* Sc4CN3 (space group Pm-3m): r²SCAN transport spin polarization (negative if minority spins dominate) 0.00 %, minimum plasma frequency over all directions 4.07 eV, max. eigenvalue of the ωp tensor 4.07 eV, product of bulk resistivity and electron mean free path 17.3 10⁻¹⁶ Ω m², resistivity × electron MFP, best axis 17.3 10⁻¹⁶ Ω m², resistivity × electron MFP, worst axis 17.3 10⁻¹⁶ Ω m²
* SmNi2P2 (space group I4/mmm): phonons alone in r²SCAN, at 300 K electron MFP at 300 K 9.6 nm
* Zr3Sn5O16 (space group Cmmm): r²SCAN rigidity modulus 98 GPa, elastic modulus 254 GPa
* CuAg2Zn3 (space group P-62m): r²SCAN formation energy 0.0 eV per atom
* TiTaNb4Sn2 (space group P-4m2): r²SCAN largest atomic magnetic moment 0.42 μ_B, μ_0M_s 0.00 T, abs((N_↑ − N_↓)/(N_↑ + N_↓)) at EF 0.00 %, energy of the lowest non-ferromagnetic order relative to the ferromagnetic state -8 meV per magnetic atom
* HfZrMoTe2 (space group I4mm): r²SCAN+D4 formation energy -0.7 eV per atom
* CdSn4Te5 (space group P3m1), start: r²SCAN: G₀W₀@r²SCAN smallest vertical quasi-particle gap at the G₀W₀ level with an r²SCAN reference 0.87 eV, energy of the minimum direct gap above Eg in r²SCAN-based G₀W₀ 0.00 eV
* SrMgZnN2 (space group P-3m1): r²SCAN rigidity modulus 82 GPa, elastic modulus 198 GPa
* CsKMgCl4 (space group Pnma): r²SCAN B0 10 GPa
* SrSn2Bi2 (space group R-3m), (01-15) surface: r²SCAN work function φ 3.7 eV
* AgInSiSe4 (space group I-4): r²SCAN+rVV10 B0 39 GPa
* AlB2-type hafnium diboride: G₀W₀@r²SCAN (remark: a lower bound) hot-hole lifetime at 2 eV (G0W0) 32.9 fs, G0W0 hole inelastic mean free path at 2 eV 25.9 nm
* ordered In0.2Al0.8N (space group Cmc21): r²SCAN+rVV10, quasi-harmonic to first order average linear CTE at 300 K (r2SCAN) 3.1 ×10⁻⁶ K⁻¹, average linear thermal expansion coefficient from 300 to 1000 K calculated with r2SCAN 4.9 ×10⁻⁶ K⁻¹, r2SCAN Grüneisen parameter γ at 300 K 0.77, isochoric temperature derivative of pressure at 300 K from r2SCAN 1.81 MPa/K
* Ca2TiTa2N5 (space group R3m): r²SCAN B0 225 GPa
* tetragonal Ba2YCu3O6: r²SCAN+U rigidity modulus 47 GPa, elastic modulus 123 GPa
* vanadium(III) oxyfluoride (space group Pnma), temperature: 300: HSE (remark: without scattering by spins) κL along the highest-κL direction (BTE, HSE06, 300 K) 33.69 W/(m·K), average isotopically pure lattice thermal conductivity at 300 K (BTE, HSE06) 20.37 W/(m·K), lattice contribution to the a-axis thermal conductivity at 300 K (HSE06 + BTE) 14.11 W/(m·K), HSE06 phonon thermal conductivity in the b direction at 300 K from Boltzmann transport theory 13.25 W/(m·K), HSE06 lattice thermal conductivity κ_lat in the c direction at 300 K from the phonon Boltzmann equation 33.69 W/(m·K)
* La3CuO6 (space group P2/m), (001) surface: r²SCAN+U surface energy per unit area 1.0 J/m²
* TiCu2 (space group P6/mmm): r²SCAN, from the Fermi surface average plasma frequency (r2SCAN) 5.19 eV
* KAu2 (space group Fd-3m): phonons alone in r²SCAN, at 300 K mean free path of conduction electrons at 300 K with the r2SCAN meta-GGA 8.0 nm
* InTe (space group R3m), wavelength: 940, thickness: 600, diameter: 5, bias: 1.2, gap: HSE06, bands: hse06: AMSET (on HSE06's bands) electron mobility (μe) in the PD 300.2 cm²/Vs, μh (photodiode) 224.5 cm²/Vs
* Y5Bi2O6F9 (space group Cmc21): r²SCAN formation energy -3.6 eV per atom
* Cu3Hg2Ga3Si4Te16 (space group P-4), temperature: 600, bands: hse06, carriers: electrons, doping: 19: perturbation theory (r²SCAN) ion-clamped dielectric constant passed to AMSET 10.4
* GeSi5 (space group I-4m2), wavelength: 800: HSE06 with independent particles, at long wavelengths long-wavelength refractive index (HSE06-IPA) 3.25, long-wavelength birefringence in the independent-particle approximation with HSE06 bands 0.015
* ZnMo2F8 (space group P-1), temperature: 300: Boltzmann equation in r²SCAN+U (remark: without scattering by spins) directionally averaged κL at 300 K (BTE, r2SCAN+U) 3.15 W/(m·K), smallest principal value of the r2SCAN+U lattice thermal conductivity tensor at 300 K 2.20 W/(m·K), ratio of the largest to the smallest principal lattice thermal conductivity at 300 K in r2SCAN with a Hubbard U correction 1.8
* Mg3BeTe4 (space group P-43m), temperature: 300: Boltzmann equation in r²SCAN+rVV10 directionally averaged lattice thermal conductivity κL at 300 K from the r2SCAN phonon BTE 13.45 W/(m·K), κ_lat along the lowest-conductivity axis (T = 300 K, r2SCAN+rVV10) 13.4 W/(m·K), κL anisotropy (max/min) at 300 K from the r²SCAN phonon BTE 1.00, mean relative spectral width of the phonon modes at 300 K from Boltzmann transport theory at the r²SCAN level 0.75 %, fraction of the phonon thermal conductivity carried by interband tunneling at 300 K (r2SCAN BTE) 0.77 %
* CuZn3C2 (space group P3m1): r²SCAN transport spin polarization (negative if minority spins dominate) 0.00 %, minimum plasma frequency over all directions 0.72 eV, max. eigenvalue of the ωp tensor 7.51 eV, product of bulk resistivity and electron mean free path 14.0 10⁻¹⁶ Ω m², resistivity × electron MFP, best axis 9.4 10⁻¹⁶ Ω m², resistivity × electron MFP, worst axis 899.0 10⁻¹⁶ Ω m²
* ZnBe3Se4 (space group P-43m): r²SCAN density 4.57 g/cm3, decomposition energy ΔEd (compound minus competing phases) 25 meV atom⁻¹, cohesion energy 3.76 eV per atom
* InSbS (space group Pnma): r²SCAN+rVV10 formation energy -0.4 eV per atom
* In4S3 (space group P42/m): HSE theoretical smallest direct band-gap energy Eg,dir 1.11 eV
* YTiO3 (space group P21): r²SCAN+U largest atomic magnetic moment 0.50 μ_B, μ_0M_s 0.00 T; vs experimental value: YTiO3 (Pnma): ordered moment = 0.753 μB (for Ti, 2 K, neutron powder diffraction); YTiO3 (orthorhombic GdFeO3-type perovskite, Pnma): saturation moment per atom = 0.16 μB (single crystal, magnetometry)
* Ca3YO4 (space group Pm-3m): r²SCAN rigidity modulus 88 GPa, elastic modulus 216 GPa
* potassium chloride (space group P63/mmc), temperature: 300: Boltzmann equation in PET-MAD, on a structure that the potential relaxed and DFT didn't average κL at 300 K (MLIP, BTE) 2.65 W/(m·K), κph at 300 K along the most thermally conductive direction, from the BTE using a machine learning potential (MLP) 3.20 W/(m·K), lattice thermal conductivity along the least conductive direction at 300 K (BTE, machine-learned potential) 2.38 W/(m·K), max/min LTC anisotropy at 300 K (MLIP-BTE) 1.34, average lattice thermal conductivity without isotope scattering at 300 K from the Boltzmann transport equation with a machine-learned interatomic potential 2.68 W/(m·K), MLIP-predicted mean relative line width of the phonon modes at 300 K from the Peierls-Boltzmann equation 3.92 %; vs experimental value: KCl (Fm-3m): thermal conductivity = 6.4 W/(m K) (single crystal, 345 K, artificial crystal)